{"compound": "Zn₂(NH₂)F₃", "space_group": "Pmn2₁", "system": "(1 0 0) slab", "method": "DFT-r2SCAN", "valence band maximum below the vacuum level [eV]": 6.6}
{"compound": "verbeekite (PdSe₂)", "method": "r2SCAN+rVV10", "mean atomic volume [Å³ per atom]": 20, "experimental value": "PdSe2 (Pbca): volume 21.20 Å³/atom (diffraction)"}